{"compound": "MoCoP₂", "space_group": "P6₃/mmc, hexagonal", "method": "r²SCAN", "Eliashberg coupling constant λ": 0.48, "Σλ_ν/λ for the three lowest phonon branches (ν = 1–3) [%]": 43, "superconducting T_c [K]": 1.3, "superconducting critical temperature T_c (anisotropic calculation) [K]": 1.5, "McMillan superconducting critical temperature [K]": 1.5, "Tc (Allen-Dynes) [K]": 1.5}
{"compound": "Li₂SiO₃ (lithium metasilicate)", "space_group": "Cmc2₁, orthorhombic", "method": "r²SCAN", "E_f [eV atom⁻¹]": -2.73, "experiment": "formation enthalpy = -2.8493 eV/atom (orthorhombic, 298.15 K)"}
{"compound": "CaAlSiH", "space_group": "P3m1", "method": "r²SCAN+SOC", "remark": "The undoped crystal's own electrons and holes change the coefficient by 10 μV/K or more up to 10¹⁸ per cm³ at 600 K and up to 10¹⁹ at 900 K, and the second set's often at heavier doping and lower temperature too. Those values, of which some even have their sign reversed, hang on the gap, and on giving electrons and holes the same relaxation time. r2SCAN usually makes a gap too narrow. HSE06 gives these bands a gap of 0.89 eV", "S_a (undoped, 600 K) [μV/K]": -267, "S_a (undoped, 900 K) [μV/K]": -211, "S_c (undoped, 600 K) [μV/K]": 225, "S_c (undoped, 900 K) [μV/K]": 113}
{"compound": "Cu₉SbAs₂S₁₂", "space_group": "I4̄2m, tetragonal", "system": "conduction-band electrons", "method": "r²SCAN+SOC", "remark": "The undoped crystal's own electrons and holes change the coefficient by 10 μV/K or more up to 10²⁰ per cm³ at 300 K, up to 10²⁰ at 600 K and up to 10²¹ at 900 K, and the second set's often at heavier doping and lower temperature too. Those values, of which some even have their sign reversed, hang on the overlap, and on giving electrons and holes the same relaxation time. r2SCAN can close a real gap. HSE06 gives these bands a gap of 0.62 eV", "S at carrier concentration 1e+18 cm⁻³ and T = 300 K [μV/K]": 34, "S at carrier concentration 1e+19 cm⁻³ and T = 300 K [μV/K]": 27, "S at carrier concentration 1e+20 cm⁻³ and T = 300 K [μV/K]": -41, "S at carrier concentration 1e+21 cm⁻³ and T = 300 K [μV/K]": -33}
{"compound": "WTe₂ (tungsten ditelluride)", "space_group": "R3m, rhombohedral", "system": "conduction-band electrons", "method": "r²SCAN+SOC", "remark": "The undoped crystal's own electrons and holes change the coefficient by 10 μV/K or more up to 10¹⁹ per cm³ at 900 K, and the second set's often at heavier doping and lower temperature too. Those values hang on the gap, and on giving electrons and holes the same relaxation time. r2SCAN usually makes a gap too narrow. HSE06 gives these bands a gap of 0.96 eV", "S at carrier concentration 1e+18 cm⁻³ and T = 300 K [μV/K]": -545, "S at carrier concentration 1e+19 cm⁻³ and T = 300 K [μV/K]": -351, "S at carrier concentration 1e+20 cm⁻³ and T = 300 K [μV/K]": -181, "S at carrier concentration 1e+21 cm⁻³ and T = 300 K [μV/K]": -59}
{"compound": "Ba2CaSnSe4", "space_group": "P2/m", "method": "r²SCAN+SOC", "thermopower S (undoped, T = 900 K) [μV/K]": -496}
{"compound": "alpha-Ga4GeO8", "space_group": "C2/m", "system": "at 600 K", "method": "r²SCAN", "κ_L along a [W/(m·K)]": 4.5, "b-axis lattice thermal conductivity [W/(m·K)]": 10, "lattice thermal conductivity along the c axis [W/(m·K)]": 5.7}
{"compound": "CaFeTeO₆", "space_group": "P312, trigonal", "method": "r²SCAN+U and PBEsol+U", "remark": "signs depend on the cell's orientation", "piezoelectric polarisation per unit strain, e14 [C m⁻²]": 0.00, "piezoelectric polarisation per unit strain, e22 [C m⁻²]": -0.50}
{"compound": "GeSiO₄", "space_group": "I4̄, tetragonal", "system": "conduction-band electrons", "method": "HSE06+SOC", "S at carrier concentration 1e+18 cm⁻³ and T = 300 K [μV/K]": -411, "S at carrier concentration 1e+19 cm⁻³ and T = 300 K [μV/K]": -220, "S at carrier concentration 1e+20 cm⁻³ and T = 300 K [μV/K]": -72}
{"compound": "α-molybdenum disilicide", "method": "r²SCAN", "max. phonon frequency [cm^-1]": 462, "average phonon frequency [cm^-1]": 294, "first-moment Debye temperature [K]": 564, "width of the largest phonon bandgap [cm^-1]": 0, "zero-point energy correction [meV per atom]": 54.6, "heat capacity per unit mass at constant volume and 298 K [J/g·K]": 0.414, "experiment": "Debye temperature = 759 K (single crystal, from elastic constants, from pulse-echo elastic constants at room temperature)"}
{"compound": "MgSn(PO₄)₂", "space_group": "C2/m, monoclinic", "method": "r²SCAN", "mean on-site force constant Φ_ii of Mg [N/m]": 148, "mean on-site force constant Φ_ii of Sn [N/m]": 431, "mean on-site force constant Φ_ii of P [N/m]": 1026, "mean on-site force constant Φ_ii of O [N/m]": 362}
{"compound": "InAlP2", "space_group": "P-4m2", "method": "r²SCAN", "max. phonon frequency [cm^-1]": 450, "zone-center wavenumber ν_LO of the highest longitudinal mode [cm^-1]": 450, "average phonon frequency [cm^-1]": 255, "first-moment Debye temperature [K]": 489, "width of the largest phonon bandgap [cm^-1]": 25, "zero-point energy correction [meV per atom]": 47.4}